Ga4SnSe7 in Pc by MS2 -> heat of formation -0.58 eV per atom
monoclinic Ca2AlTaO6 in P2_1/c by r2SCAN0 (remark: of the electrons alone, at long wavelengths) -> refractive index 1.91, birefringence 0.0105
Th3Si2 in P4/mbm by HSEsol -> heat of formation -0.78 eV per atom; vs lab value: formation enthalpy = -279.6 kJ/mol, or -0.5796 eV/atom (298 K)
Ca3WO6 in P21/c by vdW-DF2 -> calculated energy band gap 3.04 eV; vs lab value: band gap = 3.6 eV (powder, diffuse reflectance)